Calculated properties

Calculations on Mo2SSe2Te (space group P3m1, no. 156) (biaxially strained by -0.8% in the (0001) plane) with PBE0@PBE yield a calculated band gap of 1.59 eV.
With DFT-PBE, we obtain for Fe2CoPd (space group P4/mmm, no. 123) (+1.6% axial strain along [100] at fixed cross-section) a net moment of 1.94 μB/atom.
With DFT (LDA), we obtain for SnHgSTe (space group R3m, no. 160) (remark: without LO-TO splitting) a top optical phonon of 238 cm-1.
With PBE+D3(BJ), we obtain for WPF (space group P-6m2) a density of 8.794 g/cm³, a mean distance to the nearest neighbour of 2.413 Å, a lattice constant a of 2.814 Å, a lattice constant c of 12.88 Å and a mean distance from the F site to its 3 nearest neighbours of 2.304 Å.
Calculations on Pt3PdSi4 (space group Pm, no. 6) with SevenNet-0 (machine-learned potential) (remark: without LO-TO splitting) yield a top optical phonon of 333 cm-1.
With r2SCAN+rVV10, we obtain for a sheet of W2Se3S (+0.5% biaxial strain in its plane) (remark: doubtful) an ionization energy of 5.66 eV.
With DFT-PBEsol, we obtain for BiAs3Se2Te4 (space group Imm2, no. 44) a density of states within about 0.2 eV of the Fermi level of 0.560 states/eV per atom.
With PET-OMat-S (machine-learned potential), we obtain for a sheet of MoS2 a lowest optical phonon at the zone centre (negative if imaginary) of 275.9 cm⁻¹.
With EAM (force field), we obtain for CoPtPdNi (space group Cmmm, no. 65) a shear modulus (Hill average) of 54.06 GPa and a Young's modulus (Hill average) of 149.3 GPa.
With LAK, we obtain for Ni7Pd (space group Fm-3m, no. 225) a density of states within about 0.2 eV of the Fermi level of 0.919 states/eV per atom, a spin polarisation near the Fermi level of -72.89 % and a largest spin moment on one atom of 0.933 μB.
Calculations on HfZrO4 (space group Pc, no. 7) with PBEsol+U yield a calculated band gap of 3.87 eV.
With WC, we obtain for CsLaCl4 (space group R-3m, no. 166) (at p = 4.5 GPa) (remark: without LO-TO splitting) a top optical phonon of 274 cm-1.
Calculations on body-centered cubic Mo with optB88-vdW yield a volume of 15.8 Å³/atom. Experimentally, it has a volume of 15.58 Å³/atom (diffraction).
Calculations on HfTaNb2N4 (space group P3m1, no. 156) (P3m1 atomic arrangement with 10% mixed pairs) with DFT-PBE yield a density of 11.37 g/cm³, a mean distance to the nearest neighbour of 2.216 Å, a lattice constant a of 3.018 Å and a lattice constant c of 22.26 Å.
Calculations on HfZr2TaSi4 (space group Pmmm, no. 47) (at p = 4.5 GPa) with DFT-PBEsol yield a volume of 16.3 Å³/atom.
With MACE-MPA-0 (machine-learned potential), we obtain for MgZn5O6 (space group Cm, no. 8) (ε_[001] = +3.6%, uniaxial) a volume of 12.5 Å³/atom.